DFT results

hexagonal Pd2Ge (space group P-62m)
functional: revPBE+D3
lattice parameter a: 6.771 Å
lattice parameter c: 3.289 Å
observed: a = 6.712, c = 3.408 Å (Fe2P type)

Zn2MoO4(SeO3) (space group P21)
functional: BEEF-vdW
lattice parameter a: 5.204 Å
b: 8.874 Å
lattice parameter c: 7.446 Å
unit-cell angle β: 97.60 °

Cd₄As₂Br₃ (space group Pa3̄)
functional: rVV10
lattice parameter a: 12.844 Å
observed: a = 12.625 Å (150 K, diffraction)

tetraindium tritelluride (space group Pnnm)
functional: rVV10
lattice parameter a: 13.105 Å
b: 16.034 Å
lattice parameter c: 4.556 Å
observed: a = 12.749 Å (single crystal, single-crystal X-ray diffraction, on the paper's own axes)

B33 ZrNi (space group Cmcm)
functional: rVV10
lattice parameter a: 3.318 Å
b: 10.029 Å
lattice parameter c: 4.103 Å
observed: a = 3.268, c = 4.101 Å (on the paper's own axes)

ilmenite (iron titanium trioxide)
functional: MS2
lattice parameter a: 5.011 Å
lattice parameter c: 13.114 Å
observed: a = 5.087, c = 14.085 Å (ilmenite, synthetic, X-ray diffraction)

hexagonal Laves phase GdRu₂
functional: PBE
lattice parameter a: 5.273 Å
lattice parameter c: 9.012 Å
observed: a = 5.276, c = 8.904 Å (MgZn2 type (C14))

ZnB12O14(OH)10 (space group P21/c)
functional: LAK
lattice parameter a: 11.569 Å
b: 8.554 Å
lattice parameter c: 8.695 Å
unit-cell angle β: 102.58 °

BiCdO₂Cl (space group P2₁/m)
functional: revPBE+D3
lattice parameter a: 6.056 Å
b: 4.190 Å
lattice parameter c: 7.610 Å
unit-cell angle β: 101.49 °
observed: a = 7.588, b = 4.14, c = 6.059 Å (293 K, powder X-ray diffraction, on the paper's own axes)

γ-silver monoiodide
functional: r2SCAN
lattice parameter a: 6.576 Å
observed: a = 6.495 Å (miersite, sphalerite type, 298 K, X-ray diffraction)

titanium trisulphide (space group P2₁/m)
functional: PBEsol
lattice parameter a: 4.905 Å
b: 3.366 Å
unit-cell angle β: 97.12 °
observed: a = 4.948, b = 3.379, c = 8.748 Å (single crystal, single-crystal X-ray diffraction, on the paper's own axes)

Nb3Ir (space group Pm-3n)
functional: BLYP
lattice parameter a: 5.232 Å
observed: a = 5.135 Å (A15)

Ni3Ti-type ZrPd₃
functional: BLYP
lattice parameter a: 5.779 Å
lattice parameter c: 9.518 Å
observed: a = 5.61 Å (hP16)

α-InCl (space group P213)
functional: r2SCAN
lattice parameter a: 12.360 Å
observed: a = 12.373 Å (β (yellow, cubic))

CsGdHgSe₃ (space group Cmcm)
functional: vdW-DF3-opt2
lattice parameter a: 4.277 Å
b: 15.764 Å
lattice parameter c: 11.071 Å
observed: a = 4.276, b = 15.877, c = 11.114 Å (153 K, diffraction, on the paper's own axes)

C15 ScCo₂
functional: revPBE
lattice parameter a: 6.950 Å
observed: a = 6.921 Å (C15 Cu2Mg type)

B2 TiRu (space group Pm-3m)
functional: revTPSS
lattice parameter a: 3.054 Å
observed: a = 3.06 Å (CsCl type)

alpha-trilithium nitride
functional: PBEsol
lattice parameter a: 3.607 Å
lattice parameter c: 3.844 Å
observed: a = 3.66, c = 3.89 Å (P6/mmm)

CdI2-type VCl2 (space group P-3m1)
functional: LAK
lattice parameter a: 3.662 Å
lattice parameter c: 5.792 Å
observed: a = 3.601, c = 5.835 Å (CdI2 type)

stannite CZGeSe
functional: PBEsol
lattice parameter a: 5.558 Å
lattice parameter c: 11.081 Å
observed: a = 5.606 Å (reported as stannite, Cu/Zn disorder likely, X-ray diffraction)

brannerite-type magnesium metavanadate
functional: r2SCAN
lattice parameter a: 9.322 Å
b: 3.459 Å
lattice parameter c: 6.748 Å
unit-cell angle β: 112.44 °
observed: a = 9.279, b = 3.502, c = 6.731 Å (powder, X-ray diffraction, on the paper's own axes)

dipotassium magnesium dicarbonate (space group R3̄m)
functional: SCAN
lattice parameter a: 5.131 Å
lattice parameter c: 17.071 Å
observed: a = 5.155, c = 17.31 Å (298 K, synchrotron powder XRD)

trirhenium nonachloride (space group R3̄m)
functional: revPBE
remark: it relaxed far from the starting structure
lattice parameter a: 10.498 Å
lattice parameter c: 29.888 Å
observed: a = 10.33, c = 20.36 Å (single crystal, high-temperature form, hexagonal axes, X-ray diffraction)

perovskite terbium manganite
functional: B3LYP
lattice parameter a: 5.967 Å
b: 7.378 Å
lattice parameter c: 5.342 Å
observed: a = 5.3, b = 5.853, c = 7.399 Å (orthorhombic perovskite, single crystal, Pbnm setting, single-crystal X-ray diffraction, on the paper's own axes)

calcium metagermanate perovskite (space group Pnma)
functional: PBE
lattice parameter a: 5.373 Å
b: 7.545 Å
lattice parameter c: 5.324 Å
observed: a = 5.269, b = 7.445, c = 5.261 Å (diffraction, on the paper's own axes)

zinc antimonate (space group P4₂/mnm)
functional: AM05
lattice parameter a: 4.704 Å
lattice parameter c: 9.326 Å
observed: a = 4.66, c = 9.24 Å (tetragonal)

praseodymium hexaboride (space group Pm3̄m)
functional: optB86b-vdW
lattice parameter a: 4.139 Å
observed: a = 4.121 Å (CaB6 type)

α-diiron trioxide
functional: optB88-vdW
lattice parameter a: 4.990 Å
lattice parameter c: 13.789 Å
observed: a = 5.035 Å (hematite, powder, natural sample, XRD Rietveld refinement)

K2ReH9 (space group P-62m)
functional: optB86b-vdW
lattice parameter a: 9.443 Å
lattice parameter c: 5.472 Å
observed: a = 9.61, c = 5.51 Å (single crystal, X-ray diffraction)

B2 ZrRu (space group Pm-3m)
functional: vdW-DF-cx
lattice parameter a: 3.237 Å
observed: a = 3.253 Å (diffraction)

Zr₂Ag (space group I4/mmm)
functional: revPBE
lattice parameter a: 3.276 Å
lattice parameter c: 12.239 Å
observed: a = 3.253 Å (C11b)

tetragonal Ru₂Ge₃
functional: PBE+D3
lattice parameter a: 5.728 Å
lattice parameter c: 9.240 Å
observed: a = 5.67, c = 9.184 Å (diffraction)